Computed values

| formula | space group | system | theory | remark | calculated VBM–CBM gap [eV] | lab value |
|---|---|---|---|---|---|---|
| SnSrSb2O8 | C2/m | - | r²SCAN-L | - | 1.9 | - |
| Ne | P63/mmc | - | r²SCAN+D3(BJ) | - | 13.4 | Ne (solid, Fm-3m): band gap = 21.6 eV |
| CuV3Ti2 | R-3m | - | HSEsol | - | 0.0 | - |
| InB3N3P | Imm2 | - | rev-vdW-DF2 | - | 0.0 | - |
| Ba3SrPd4Te4 | C2 | +1.5% biaxial strain in the (010) plane, other dimensions held | revM11 | - | 4.9 | - |
| YbKBr3 | Pm-3m | +1.5% isotropic strain within the (111) plane | ωB97X | 4f levels left out | 9.3 | - |
| CoGe | P63/mmc | starting from the P63/mmc structure | HSE06 hybrid DFT | - | 0.0 | CoGe (P213): band gap = 0 eV (metallic, no gap) |
| C32H16B2Co2O8 | P-1 | +3.6% [100] uniaxial strain, lateral dimensions fixed | HSE06 hybrid DFT | - | 2.7 | - |
| Cr2LaSi2 | I4/mmm | uniaxially strained by +1.6% along [110] | r2SCAN meta-GGA | - | 0.0 | - |
| C6H10Cl4N4Sn | P-1 | at 1.5 GPa | DD-RSH-CAM | - | 3.6 | - |
| AlCd2O4 | I4/mmm | - | r2SCAN meta-GGA | - | 0.0 | - |
| Ge2SeTe | Pmn21 | -1.2% biaxial strain in the (010) plane | B1WC | - | 0.8 | - |
| Ag3AsO4 | R3c | uniaxially strained by +1% along [11-20] | GW (G₀W₀@HSE06) | - | 1.8 | Ag3AsO4 (P-43n): optical gap = 1.55 eV (from a Tauc plot for direct transitions, at an unstated temperature, by diffuse reflectance, on a powder) |
| cubic spinel Ga2ZnO4 | - | +1.5% equibiaxial strain in (001), other strain components zero | HSE06 hybrid DFT | - | 4.1 | - |
| FeIrLaB2 | I-4m2 | - | PBEsol+DMFT | - | 0.0 | - |
| BaRuN3 | Pmc21 | - | DFT (PBEsol) | - | 0.0 | - |